DFT (PBEsol) predicts that Ti2IrPtNi2Zn2 (P-4m2) has a calculated band gap of 0.0 eV.

TM gives ZnCrO2 (R-3m) (remark: doubtful: it includes the strain energy of another functional's geometry) an E_f of -1.5 eV per atom.

MS-PBEl predicts that In3Rh4Sc (Pmmm) has a cell volume per atom of 16 A^3/atom.

PET-OMat-S (machine-learned potential) predicts that Al6Zn2HfLu3 (R3m) has a cell volume per atom of 19 A^3/atom.

HSEsol gives wolframite-type nickel tungstate (UUDD spin arrangement) a calculated band gap of 3.6 eV. When NiWO4 (P2/c) is measured, the optical gap is 3.0 eV (from a Tauc plot that assumes an indirect gap, at room temperature, by optical absorption, on a platelet of compacted powder).

DFT (PBEsol) gives Ni3Co3GeSi5 (Pmm2) a cell volume per atom of 11 A^3/atom.

MS-PBEl gives TaMoTiC3 (C2/c) a calculated band gap of 0.0 eV.

DFT (LDA) gives SnInAu2 (Cm) (remark: doubtful: it includes the strain energy of another functional's geometry) an E_f of 0.0 eV per atom.

DFT (PBEsol) predicts that β′-molybdenum trioxide has an average electron effective mass of 0.41 m₀.

DFT (PBEsol) predicts that Sn3Au3Cu4Ag2 (P3m1) has a calculated band gap of 0.0 eV.

MACE-MPA-0 (machine-learned potential) gives Zr3Se (Cmcm) (with the lattice vectors of Ti3Se) a bulk elastic modulus of 333 GPa.

r2SCAN+D3(BJ) gives ZnO (P3m1) (+2.4% biaxial strain in the (0001) plane) a hole eff. mass (directional harmonic avg.) of 0.548 m₀. Experimentally, unstrained ZnO (wurtzite, P63mc) has a hole mass of 0.59 m_e.

hybrid DFT (HSE06) predicts that Zn4HgS3Se2 (Imm2) (+1.2% (100) biaxial strain) has a calculated minimum vertical band gap of 1.901 eV, an energy difference ΔE with respect to the unstrained lattice of 2.303 meV per atom and an average in-plane stress (tensile positive) of 1.445 GPa.

DFT (PBEsol) predicts that Al2Au2SeS3 (C2) (remark: doubtful) has a hole eff. mass (directional harmonic avg.) of 0.631 m₀.

DFT (LDA) predicts that CsCl-type uranium arsenide has a bulk elastic modulus of 117 GPa. Measurements on it find a bulk modulus of 121.6 GPa (8-coordinate, high-pressure phase).

DFT (r2SCAN) predicts that In2Lu6N (Fm-3m) has a density of states N(E) averaged over approximately EF ± 0.2 eV of 0.888 states/eV per atom, a polycrystalline shear modulus in the Voigt-Reuss-Hill approximation of 42.36 GPa, a Hill-averaged Young's modulus of 105.9 GPa, an elastic tensor component C11 of 112.9 GPa, an elastic tensor component C12 of 49.36 GPa and an elastic tensor component C44 of 51.34 GPa.

DFT (PBEsol) predicts that In8Ir2CaSr (Pmm2) has a cell volume per atom of 23 A^3/atom.

DFT (LDA) gives SbNiF6 (R-3) (at 3 GPa) a magnetization M of 0.2 Bohr magnetons per atom.

rVV10 gives IAtCl2 (P-1) (under 0.5 GPa pressure) a cell volume per atom of 34 A^3/atom.

DFT (LDA) predicts that C4H12Br4FeAs (F-43m) ([001]–[110] shear strain: +4.5%) has a magnetization M of 0.2 Bohr magnetons per atom.

DFT (r2SCAN) gives Bi4Rh3CoP4 (P1) (-3% (100) biaxial strain) a maximum first-shell bond length around phosphorus of 2.345 Å and an εzz (z normal to the (100) plane) of 1.688 %.

PET-OMat-S (machine-learned potential) predicts that Al2Fe5Si (Fmmm) has an E_f of -0.3 eV per atom.

hybrid DFT (HSE06) predicts that CdNaCl3 (R-3) (remark: doubtful) has a hole eff. mass (directional harmonic avg.) of 2.014 m₀.

DFT (PBEsol) gives Mg2SrF6 (C2/m) a cell volume per atom of 14 A^3/atom.

hybrid DFT (HSE06) gives H2CdF4 (C2/m) (at 5 GPa) a calculated band gap of 7.0 eV.

WC gives Pt2Mo (P6/mmm) (remark: doubtful: it includes the strain energy of another functional's geometry) an E_f of -0.2 eV per atom.

SevenNet-0 (machine-learned potential) predicts that SmSeF (R-3m) (remark: without LO-TO splitting) has an ω_max(Γ) of 359 cm^-1.

HSE12s predicts that Ni6Sc2B (Fm-3m) (+2.4% strain along the [110] axis, no transverse cell relaxation) has a density of states N(E) averaged over approximately EF ± 0.2 eV of 0.523 states/eV per atom, an energy difference ΔE with respect to the unstrained lattice of 1.074 meV per atom and a tension-positive uniaxial stress of 2.725 GPa.

GW (G₀W₀@r2SCAN) gives Sr3Sb2O8 (R-3m) (+1% (0001) biaxial strain) a calculated minimum vertical band gap of 5.082 eV.

DFT (PBEsol) gives ZnSnPb2S4 (P4/mmm) an E_f of -0.4 eV per atom.

DFT (PBEsol) gives pyrochlore Bi2Sn2O7 (Fd-3m) (+2% uniaxial strain along [110], other dimensions held) a photon energy at which the absorption coefficient reaches 10 μm⁻¹ of 3.383 eV, an optical reflectance for 589 nm light of 20.91 %, a 589 nm refractive index of 2.685, an extinction coefficient κ (λ = 589 nm) of 0.000, a 193 nm refractive index of 1.561 and an extinction coefficient κ (λ = 193 nm) of 1.773.

hybrid DFT (HSE06) gives Cu2SrSe2 (P-3m1) an average electron effective mass of 0.15 m₀.